Calculated properties

W-site Cr (Cr_W) in hexagonal WMoS4 in P-6m2 ((0001)-oriented, in-plane biaxial strain of +1.6%, 1 of 4 sites doped) was studied in rev-vdW-DF2 (remark: doubtful), where its computed widest gap in the density of states around E_F equals 0.496 eV and its computed energy of the lowest unoccupied state relative to the highest occupied state equals 0.496 eV. Measurements on undoped WMoS4 (alloy, P63/mmc) find a band gap of 1.4 eV (photoluminescence at ambient conditions).
A substitutional Sb impurity (Sb_P) in a sheet of elemental phosphorus (biaxial strain ε_∥ = +0.8%, Sb doping level 12.5%) was studied in HSE06 hybrid DFT (remark: doubtful), where its EA equals 3.6 eV.